| compound | space group | system | theory | result | expt. |
|---|---|---|---|---|---|
| BiNbO4 | P-1 | Zn substituting for Bi (6-fold site), 1 in 4 | r2SCAN | computed width of the largest electronic gap close to E$_F$ 2.482 eV; computed occupied-unoccupied gap 0.114 eV | BiNbO4 (P-1): optical gap 3.36 eV (at an unstated temperature, by diffuse reflectance, on a polycrystal) |
| L12 Ru$_3$Nb | Pm-3m | point defect W$_{Nb}$, 1 in 8 | r2SCAN | near-Fermi-level density of states (DOS, window half-width ≈ 0.4 eV) 1.018 states/eV per atom | - |
| tetragonal NbNaK$_2$O$_4$(100) | I-4 | 5.7 Å film | PBEsol | electron affinity 0.93 eV | - |
| orthorhombic ordered HgS$_{0.75}$Se$_{0.25}$ | Pmn2$_1$ | - | PET-OMat-S (machine-learned potential) | G$_{Hill}$ 15.33 GPa; Hill Young's modulus E$_H$ 41.45 GPa; ν$_{VRH}$ 0.352; polycrystalline longitudinal sound velocity 3.037 km/s; transverse elastic wave velocity in the polycrystal 1.453 km/s; elastic Debye temperature θ$_D$ 160.3 K | - |
| trigonal V$_3$TiC$_2$P$_2$ | P3m1 | - | r2SCAN+D3(BJ) | near-Fermi-level density of states (DOS, window half-width ≈ 0.4 eV) 0.369 states/eV per atom | - |
| orthorhombic Mo$_3$TiTe$_8$ | Pmm2 | point defect I$_{Te}$ (site 3 of 4), 1 in 16 | rVV10 | substitutional energy -0.75 eV | - |
| SnCu$_2$Br$_6$ | - | sheet | r2SCAN+D3(BJ) | E$_{vac}$ − E$_{VBM}$ 5.98 eV | - |
| monoclinic AlGa$_4$InSb$_6$ | P2 | - | r2SCAN+rVV10 | computed width of the largest electronic gap close to E$_F$ 0.460 eV; computed occupied-unoccupied gap 0.460 eV | - |